{"formula": "C14 YOs2", "sg": "P63/mmc", "case": "-4.5% biaxial strain in the (0001) plane, other dimensions held", "xc": "r²SCAN", "density of states within about 0.4 eV of the Fermi level [states/eV per atom]": 0.666, "mean in-plane stress, positive in tension [GPa]": -31.23}
{"formula": "trigonal ordered WGe0.5Si0.5O4", "sg": "P3m1", "case": "on the lattice of Hf2GeSiO8", "xc": "GGA-PBE", "remark": "doubtful", "density of states within about 0.4 eV of the Fermi level [states/eV per atom]": 0.323}
{"formula": "trigonal ordered Hf0.2Ti0.8S0.6Se1.4", "sg": "P3m1", "case": "+2.4% biaxial strain in the (0001) plane", "xc": "GGA-PBEsol", "density of states within about 0.4 eV of the Fermi level [states/eV per atom]": 0.266}
{"formula": "AuCuSn2", "sg": "P-3m1", "case": "+3% biaxial strain in the (0001) plane", "xc": "GGA-PBE", "density of states within about 0.4 eV of the Fermi level [states/eV per atom]": 0.356}
{"formula": "trigonal Cu6TeSe5", "sg": "P3m1", "case": "+1% biaxial strain in the (0001) plane", "xc": "LDA", "density of states within about 0.4 eV of the Fermi level [states/eV per atom]": 0.362}
{"formula": "rhombohedral ordered Hf0.25Zr0.75Se2", "sg": "R-3m", "xc": "LDA", "density of states within about 0.4 eV of the Fermi level [states/eV per atom]": 0.460}
{"formula": "orthorhombic Hf2GeNbO8", "sg": "Amm2", "xc": "GGA-PBE", "density of states within about 0.4 eV of the Fermi level [states/eV per atom]": 0.111}
{"formula": "Hf5N5O2", "sg": "C2/m", "case": "-0.5% uniaxial strain along [010]", "xc": "r²SCAN", "density of states within about 0.4 eV of the Fermi level [states/eV per atom]": 0.100, "energy relative to the unstrained cell [meV/atom]": 0.513, "uniaxial stress, positive in tension [GPa]": -2.674}
{"formula": "PtPdNi2Si4", "sg": "Pm", "case": "+1.2% biaxial strain in the (100) plane", "xc": "GGA-PBEsol", "density of states within about 0.4 eV of the Fermi level [states/eV per atom]": 0.289, "energy relative to the unstrained cell [meV/atom]": 3.680, "mean in-plane stress, positive in tension [GPa]": 3.549}
{"formula": "MnFe5Ni6", "sg": "P4/mmm", "xc": "WC", "density of states within about 0.4 eV of the Fermi level [states/eV per atom]": 0.969, "spin polarisation near the Fermi level [%]": -1.07, "largest spin moment on one atom [μB]": 2.489}
{"formula": "monoclinic ordered Hf0.125Ti0.875Si", "sg": "Pm", "case": "-4.5% biaxial strain in the (001) plane, other dimensions held", "xc": "GGA-PBEsol", "density of states within about 0.4 eV of the Fermi level [states/eV per atom]": 0.355, "energy relative to the unstrained cell [meV/atom]": 83.75, "mean in-plane stress, positive in tension [GPa]": -21.25}
{"formula": "rhombohedral Ti7C3N4", "sg": "R3m", "case": "+1.5% biaxial strain in the (11-20) plane, other dimensions held", "xc": "r²SCAN", "density of states within about 0.4 eV of the Fermi level [states/eV per atom]": 0.322, "energy relative to the unstrained cell [meV/atom]": 9.132, "mean in-plane stress, positive in tension [GPa]": 9.687}
{"formula": "B4N3Sb", "sg": "C2/m", "xc": "rVV10", "remark": "doubtful", "density of states within about 0.4 eV of the Fermi level [states/eV per atom]": 0.113}
{"formula": "orthorhombic WFe", "sg": "Cmmm", "xc": "GGA-PBEsol", "density of states within about 0.4 eV of the Fermi level [states/eV per atom]": 0.833, "largest spin moment on one atom [μB]": 1.895}
{"formula": "Bi-II", "xc": "GGA-PBE", "density of states within about 0.4 eV of the Fermi level [states/eV per atom]": 0.560}
{"formula": "trigonal HfZr2N3", "sg": "P-3m1", "case": "+1% uniaxial strain along [11-20]", "xc": "GGA-PBE", "density of states within about 0.4 eV of the Fermi level [states/eV per atom]": 0.267, "energy relative to the unstrained cell [meV/atom]": 1.543, "uniaxial stress, positive in tension [GPa]": 4.201}
{"formula": "TaCrMo4N6", "sg": "P3m1", "xc": "GGA-PBEsol", "density of states within about 0.4 eV of the Fermi level [states/eV per atom]": 0.533, "largest spin moment on one atom [μB]": 0.000}
{"formula": "trigonal ordered Hf0.5Zr0.25Ti0.25Se2", "sg": "P-3m1", "xc": "LDA", "density of states within about 0.4 eV of the Fermi level [states/eV per atom]": 0.230}
{"formula": "Fe2PtPd", "sg": "P4/mmm", "case": "no spin", "xc": "GGA-PBEsol", "density of states within about 0.4 eV of the Fermi level [states/eV per atom]": 2.085, "energy relative to the ferromagnetic start [meV per Fe atom]": 628.2}
{"formula": "monoclinic Ta5NbC6", "sg": "C2/m", "case": "+1.6% uniaxial strain along [100]", "xc": "r²SCAN", "density of states within about 0.4 eV of the Fermi level [states/eV per atom]": 0.308, "energy relative to the unstrained cell [meV/atom]": 4.353, "uniaxial stress, positive in tension [GPa]": 7.676}
{"formula": "trigonal Co3Ni4Si4", "sg": "P3m1", "case": "on the lattice of Co3Ni4Ge4", "xc": "r²SCAN", "density of states within about 0.4 eV of the Fermi level [states/eV per atom]": 0.818}
{"formula": "hexagonal Ta2NbC3", "sg": "P-6m2", "case": "-3% uniaxial strain along [0001], other dimensions held", "xc": "r2SCAN+rVV10", "density of states within about 0.4 eV of the Fermi level [states/eV per atom]": 0.387}
{"formula": "trigonal Co11Pd3", "sg": "P3m1", "xc": "GGA-PBEsol", "density of states within about 0.4 eV of the Fermi level [states/eV per atom]": 0.907, "spin polarisation near the Fermi level [%]": -61.73, "largest spin moment on one atom [μB]": 1.846}
{"formula": "tetragonal PtPdSi", "sg": "P42/mmc", "xc": "GGA-PBE", "density of states within about 0.4 eV of the Fermi level [states/eV per atom]": 0.378, "energy relative to the F-43m order [meV/atom]": 4.193}
{"formula": "hexagonal KYAu10", "sg": "P6/mmm", "xc": "GGA-PBEsol", "density of states within about 0.4 eV of the Fermi level [states/eV per atom]": 0.387}
{"formula": "cubic Cu", "sg": "P4132", "xc": "GGA-PBE", "density of states within about 0.4 eV of the Fermi level [states/eV per atom]": 0.340}
{"formula": "SrMn2As2", "sg": "P-3m1", "case": "spins ferromagnetic", "xc": "GGA-PBEsol", "density of states within about 0.4 eV of the Fermi level [states/eV per atom]": 0.814, "spin polarisation near the Fermi level [%]": -8.44, "largest spin moment on one atom [μB]": 2.372, "expt.": "SrMn2As2 (trigonal CaAl2Si2-type, P-3m1): ordered moment 3.6 μB (for Mn, neutron diffraction)"}
{"formula": "monoclinic Ti4PtNi3Si4", "sg": "Pm", "case": "-1.2% biaxial strain in the (001) plane", "xc": "r²SCAN", "remark": "doubtful: the average over energy may be far from the value at the Fermi level itself, and can even change the other way", "density of states within about 0.4 eV of the Fermi level [states/eV per atom]": 0.442}
{"formula": "orthorhombic Mo2WN3", "sg": "Cmc21", "case": "on the lattice of Mo2CrN3", "xc": "GGA-PBE", "density of states within about 0.4 eV of the Fermi level [states/eV per atom]": 0.404}
{"formula": "trigonal VW2PtS8", "sg": "P3m1", "case": "at 1 GPa", "xc": "SCAN", "density of states within about 0.4 eV of the Fermi level [states/eV per atom]": 0.279, "spin polarisation near the Fermi level [%]": -21.32, "largest spin moment on one atom [μB]": 0.734}
{"formula": "Zr7C3N4", "sg": "C2/m", "case": "+1.6% biaxial strain in the (001) plane", "xc": "GGA-PBEsol", "density of states within about 0.4 eV of the Fermi level [states/eV per atom]": 0.273}
{"formula": "PtSeTe", "sg": "P-3m1", "case": "P-3m1 order with 25% unlike pairs", "xc": "LDA", "density of states within about 0.4 eV of the Fermi level [states/eV per atom]": 0.348}